formula	symmetry	system	theory	remark	result	lab value
TiSi3O8	R3m	-	DFT-PBEsol	-	calculated smallest direct gap 4.482 eV	-
vacancy-ordered double perovskite rubidium hexachloroplatinate	-	in the Cs2PtCl6 lattice	DFT-PBEsol	-	lowest optical phonon at the zone centre (negative if imaginary) 29.74 cm⁻¹; mean electronic relative permittivity 3.052; long-wavelength refractive index (mean over directions) 1.747; birefringence (extraordinary less ordinary index) 0.000	unstrained Rb2PtCl6 (Fm-3m): refractive index = 1.817 (powder, at 589 nm, grain immersion in white light)
O9TeW2	Cmmm	-	DFT-PBE	-	bulk modulus 165 GPa	-
LaRu3SbSi	P-6m2	+1.6% uniaxial deformation along [1-100]	DFT-PBE	-	density of states within about 0.2 eV of the Fermi level 0.831 states/eV per atom	-
perovskite-type rubidium niobate	Amm2	-	DFT-PBEsol	without LO-TO splitting	highest zone-center phonon 594 cm-1	-
MnSi2Ti	P2_1	+0.5% uniaxial deformation along [001]	DFT-PBEsol	-	magnetic moment 0.12 μB/atom	-
MgSn5O6	Cm	at 6 GPa	r2SCAN+D3(BJ)	-	calculated band gap 0.34 eV	-
ordered In0.75Ga0.25Te	P3m1	-1% isotropic strain within the (0001) plane	PBE+D3(BJ)	doubtful: the gap is so narrow that the bands may be inverted	hole mass (harmonic mean over directions) 0.104 m_e	-
Fe2Mn	C2/m	-0.8% isotropic strain within the (010) plane	DFT-PBEsol	-	lattice constant a 7.653 Å; lattice constant b 3.468 Å; lattice constant c 2.430 Å; density 8.985 g/cm³; mean distance to the nearest neighbour 2.409 Å; shortest distance from Mn to its first shell of neighbours 2.422 Å	-
Bi2Na2O3S	Imm2	-	HSEsol	-	calculated band gap 2.09 eV	-
CGeSi2	P3m1	+2.4% uniaxial deformation along [11-20]	GFN1-xTB (tight binding)	-	density of states within about 0.2 eV of the Fermi level 0.057 states/eV per atom; energy relative to the unstrained cell 4.345 meV/atom; uniaxial stress, positive in tension 3.513 GPa	-
BaMnPd2	P4/mmm	-	DFT-PBEsol	-	magnetic moment 1.13 μB/atom	-
MoO9TeW	P3m1	-	DFT-r2SCAN	-	calculated band gap 1.66 eV	-
zinc-blende Si0.5Ge0.5	-	-	DFT-PBEsol	-	calculated band gap 0.52 eV	Si0.5Ge0.5 (alloy, amorphous): optical gap = 1.43 eV (film, hydrogenated a-Si,Ge:H, about 50 at.% Ge, magnetron sputtered, Tauc plot)
Fe2Mo	P63/mmc	-	DFT-PBE	doubtful	lattice constant a 4.667 Å; lattice constant c 7.793 Å; density 9.384 g/cm³; mean distance to the nearest neighbour 2.445 Å; shortest distance from Mo to its first shell of neighbours 2.725 Å; longest distance from Mo to its first shell of neighbours 2.904 Å	a = 4.73, c = 7.72 Å (C14)
ZrPtAs2Cl2	P2/m	at 3 GPa	r2SCAN+D3(BJ)	-	lattice constant a 5.980 Å; lattice constant b 3.814 Å; lattice constant c 6.262 Å; density 6.790 g/cm³; mean distance to the nearest neighbour 2.467 Å; shortest distance from Cl to its first shell of neighbours 2.478 Å	-
ordered LiAl0.25Ga0.75O2	P1	-	SCAN	-	calculated band gap 4.27 eV	-
rhenium ditelluride	Pa-3	-	DFT-r2SCAN	doubtful: it includes the strain energy of another functional's geometry	energy relative to the trigonal prismatic (2H) structure 46.57 meV/atom	-
ordered In0.5Al0.5GaS3	Cm	-	DFT-PBEsol	-	lattice constant a 15.68 Å; lattice constant b 3.678 Å; lattice constant c 7.068 Å; density 3.943 g/cm³; mean distance to the nearest neighbour 2.317 Å; β of the conventional cell 101.9 °	-
ordered Ga0.4Al0.6As	R3m	-4.5% isotropic strain within the (10-10) plane	DFT (LDA)	-	calculated band gap 0.78 eV	-
FeNiPt2	Cmmm	+1% isotropic strain within the (001) plane	CHGNet 0.3.0 (machine-learned potential)	-	volume 13.6 Å³/atom	-
CuPd2Sn	P-6m2	-	DFT-PBE	-	volume 18.9 Å³/atom	-
CuFeIr4Se8	F-43m	+1% uniaxial deformation along [001]	PET-OMat-S (machine-learned potential)	not the ground state	volume 20.5 Å³/atom	-
perovskite KZnF3	Pm-3m	-2% uniaxial strain along [001]	HSE06@PBE	-	calculated band gap 6.26 eV	-
NiAs-type CrTe	P63/mmc	-	DFT-PBEsol	doubtful	mean Fermi velocity 3.603 10⁵ m/s	-
ordered Ga0.75Al0.25As	P-4m2	-1% isotropic strain within the (001) plane	r2SCAN+D3(BJ)	-	volume 22.2 Å³/atom	-
NbPt2Ti3	Pmc2_1	-	PET-OMat-S (machine-learned potential)	-	bulk modulus 149 GPa	-
Br8CuSbSn2	P4mm	-	DFT (LDA)	-	calculated band gap 0.51 eV	-
CuO4Sn3	P4mm	+1% isotropic strain within the (001) plane	rev-vdW-DF2	-	volume 16.9 Å³/atom	-
KTiHf2O6	C2/m	-	MACE-MPA-0 (machine-learned potential)	-	lowest optical phonon at the zone centre (negative if imaginary) -57.27 cm⁻¹	-
t-tellurium	-	+1% isotropic strain within the (10-10) plane	SevenNet-0+D3(BJ) (machine-learned potential)	doubtful	volume 31.0 Å³/atom	unstrained Te (P3221): volume = 33.77 Å³/atom (diffraction)
copper gallium telluride	R3m	-	DFT-PBEsol	-	volume 26.9 Å³/atom	-